Formula  Space group  Case  Method  Remark  Net magnetic moment [μB per atom]  expt.
Fe9CoPd2  P4/mmm  -  PBEsol  -  2.20  -
MnAu2  I4/mmm  using the BeAu2 cell parameters  r2SCAN  -  1.37  unstrained MnAu2 (tetragonal, I4/mmm): saturation moment per atom 1.13 μB (in a saturating field, field-induced ferromagnetic state, fields up to 300 kOe, pulsed-field magnetization)
LaSm  R-3m  -  PBEsol  -  3.26  -
CdFeNb2O7  Ima2  -  r2SCAN  -  0.00  -
FePt2Ni  P4/mmm  [100], [001] shear strain component = +2.25%  optB86b-vdW  -  1.16  -
Pd2NiZn  Pmm2  -  PBE  -  0.07  -
CoNi2Cu3  Pmmm  under uniaxial strain of -2% in the [010] direction  LDA (VWN)  -  0.44  -
CoAg  Pmm2  on the lattice of CoCu  SCAN  -  0.84  -
ScBiFe2O6  R3  ferromagnetic  MS2  -  0.20  -
sodium manganese(III) oxide (NaMnO2)  C2/m  using the NaNiO2 cell parameters  PBEsol  -  1.00  -
Sr2RuGeO6  I4/m  using the Sr2RuSnO6 cell parameters  PBEsol  -  0.20  -
Pb2CuTeO6  I4/m  +2% equibiaxial strain in (001)  PBEsol  -  0.10  -
Fe2PtNi5  Pmmm  -  PBE  -  1.19  -
Mo4AlS8  F-43m  -  HSE06  -  0.08  -
VCuI2H  P2/m  -  PBEsol  -  0.00  -
NiS  P63/mmc  on the lattice of NiSe  LDA  -  0.00  -
TiVO4  I-4m2  -  PW91  -  0.16  -
ErHfC4  Pmmm  +0.5% equibiaxial strain in (010)  PBEsol  -  0.40  -
B2 CoFe  Pm-3m  -  PBEsol  -  2.23  saturation moment per atom 2.42 μB (magnetization)
Rb5Fe2VO6  I-42d  -  PBE+U  -  0.43  -
NiZn5O6  P3m1  +2% equibiaxial strain in (0001)  LDA  -  0.17  -
Mn3TeO6  R3  -  PBE  -  0.50  -
CoCu3  Cmmm  +3% equibiaxial strain in (001)  PBE  -  0.35  -
TiCoGe  P-62m  -  PBEsol  -  0.05  -
VSnSe4  -  2D sheet  PW91  -  0.16  -
CoNi2  P-3m1  [1-100], [0001] shear strain component = +6.75%  r²SCAN+rVV10  -  1.07  -
Fe6PtCo  P4/mmm  -3% biaxial strain in the (110) plane  PBEsol  -  2.23  -
CoPdGeSi  Pmm2  using the CoNiGeSi cell parameters  MS2  -  0.14  -
Cs4IrPtF12  P-3m1  -  HSE06+D3(BJ)  -  0.06  -
CrVO4-type PVO4  Cmcm  -2.4% uniaxial strain along [100]  PBEsol0  not the ground state  0.33  -
Bi2MnFeO6  R3  -3% equibiaxial strain in (0001)  PBEsol  -  0.70  -
FeSb2  I4/mcm  +1% uniaxial strain along [001]  optB86b-vdW  -  0.00  -